| crystal | space group | case | method | remark | result | expt. |
|---|---|---|---|---|---|---|
| Sr3Ag2Mg2P4 | #164 | - | GGA-PBEsol | doubtful: the gap is so narrow that the bands may be inverted | conduction-band effective mass 0.43 m_0 | - |
| Hf4AsC2S | #187 | cell parameters taken from Hf4AuC2S | GGA-PBEsol | - | calculated band gap 0.0 eV | - |
| Sc4RuAg3 | #123 | - | PET-OMat-S (machine-learned potential) | - | isotropic shear modulus μ (Hill approximation) 35.75 GPa; polycrystalline Young's modulus (Hill) 94.65 GPa; C11 136.2 GPa; C12 67.53 GPa; C13 71.78 GPa; C33 112.7 GPa | - |
| MoW2N6 | #21 | - | DFT-LDA | - | calculated band gap 0.7 eV | - |
| InAl4BP6 | #156 | - | r²SCAN | - | theoretical density 2.909 g/cm^3; average nearest-neighbor distance ⟨dNN⟩ 2.290 Å; unit-cell edge length a 3.827 Å; lattice parameter c 18.88 Å; average first-shell bond length around the P site 2.337 Å | - |
| Ti2PtAl3 | #156 | - | GGA-PBEsol | - | enthalpy of formation -0.3 eV atom⁻¹ | - |
| TiCoBi | #216 | - | DFT-LDA | - | enthalpy of formation -0.4 eV atom⁻¹ | - |
| SnSi4O9 | #5 | - | GGA-PBEsol | - | average volume per atom 11 Å^3/atom | - |
| MgCdZn3Te5 | #160 | - | r2SCAN+D3(BJ) | - | enthalpy of formation -0.6 eV atom⁻¹ | - |
| SnHfV2S8 | #10 | cell parameters taken from SnHfNb2S8 | rVV10 | - | average nearest-neighbor distance ⟨dNN⟩ 2.464 Å; ⟨d⟩ from the V site to its 6 NNs 2.444 Å | - |
| Ca2Rh3As | #166 | - | r²SCAN | - | unit-cell edge length a 5.523 Å; lattice parameter c 11.92 Å; theoretical density 7.335 g/cm^3; average nearest-neighbor distance ⟨dNN⟩ 2.674 Å | - |
| Cd2Cl3Br | Pmm2 | - | rVV10 | - | conduction-band effective mass 0.31 m_0 | - |
| CoBiS | #31 | - | HSEsol | without LO-TO splitting | top zone-centre optical mode 356 cm⁻¹ | - |
| ZrTi2S5Se | Cm | - | rVV10 | - | isotropic shear modulus μ (Hill approximation) 23.00 GPa; polycrystalline Young's modulus (Hill) 57.57 GPa; isotropic Poisson ratio (VRH) 0.252 | - |
| GaN (gallium mononitride) | #160 | - | HSE | - | average volume per atom 11 Å^3/atom | GaN (P63mc): volume 11.52 Å³/atom (diffraction) |
| Mg3N2 (trimagnesium dinitride) | #194 | biaxial ε∥ = +2%, (0001) plane | r²SCAN | - | average volume per atom 13 Å^3/atom | - |
| Au3BiSe4 | #121 | - | r2SCAN+rVV10 | - | calculated band gap 0.0 eV | - |
| Pb3Sn2HgTe6 | #12 | - | GGA-PBEsol | - | density of states within about 0.4 eV of the Fermi energy 0.276 states/eV per atom | - |
| Sn4SiGe5 | #44 | - | MACE-MPA-0 (machine-learned potential) | - | average volume per atom 27 Å^3/atom | - |
| 211 MAX phase Ta2AlC | - | biaxial ε∥ = -3%, (11-20) plane | HSE | - | lowest Γ-point phonon frequency excluding acoustic modes (imaginary reported as negative) 72.31 cm⁻¹ | - |
| ScIr2RhB2 | #65 | - | GGA-PBEsol | - | density of states within about 0.2 eV of the Fermi energy 0.416 states/eV per atom; isotropic shear modulus μ (Hill approximation) 117.3 GPa; polycrystalline Young's modulus (Hill) 306.3 GPa; isotropic Poisson ratio (VRH) 0.305; longitudinal wave velocity of the polycrystalline aggregate 5.868 km/s; polycrystalline shear wave velocity 3.106 km/s | - |
| AgZrTa | #67 | - | GGA-PBEsol | - | bulk elastic modulus 131 GPa | - |
| CsRbZn2Bi2 | P-3m1 | - | GGA-PBEsol | - | C44 10.01 GPa; isotropic Poisson ratio (VRH) 0.249; longitudinal wave velocity of the polycrystalline aggregate 2.666 km/s; polycrystalline shear wave velocity 1.542 km/s; elastic-constant Debye temperature TD 153.4 K | - |
| In2Ga2TeS5 | #8 | - | HSE06+D3(BJ) | - | average volume per atom 23 Å^3/atom | - |
| FeAu | #129 | - | WC | - | density of states within about 0.2 eV of the Fermi energy 0.700 states/eV per atom; Fermi velocity averaged over the Fermi surface 4.173 10⁵ m/s; spin polarization around the Fermi energy -51.48 %; largest single-site spin moment (m_max) 2.595 μ_B | FeAu (P4/mmm): ordered moment 2.5 μB (film, for Fe) |
| Ni4AuSn3 | #123 | cell parameters taken from Ni4AuGa3 | HSE12s+SOC | - | density of states within about 0.2 eV of the Fermi energy 0.240 states/eV per atom | - |
| K2Na2OSe | P4mm | +1.6% biaxial strain in the (100) plane | GGA-PBEsol | - | total energy per atom referenced to zero strain 2.114 meV atom⁻¹; average in-plane normal stress (+ tensile, − compressive) 0.922 GPa | - |
| Mg4TeS3 | #215 | - | vdW-DF3-opt2 | - | calculated band gap 2.0 eV | - |
| cristobalite-type PNO | #24 | biaxial ε∥ = -3%, (010) plane | r²SCAN | - | total energy per atom referenced to zero strain 16.11 meV atom⁻¹; average in-plane normal stress (+ tensile, − compressive) -6.637 GPa | - |
| Heusler Co2MnGa | #225 | biaxial ε∥ = -1%, (111) plane | r²SCAN | without LO-TO splitting | top zone-centre optical mode 289 cm⁻¹ | Co2MnGa (Fm-3m): highest zone-centre phonon 260 cm⁻¹ (film, room-temperature infrared reflectance and transmittance) |
| TeSnO4 | #198 | - | r²SCAN | - | enthalpy of formation -1.0 eV atom⁻¹ | - |
| HfRu2Sb | #123 | - | WC | - | density of states within about 0.2 eV of the Fermi energy 0.384 states/eV per atom; Fermi velocity averaged over the Fermi surface 4.253 10⁵ m/s | - |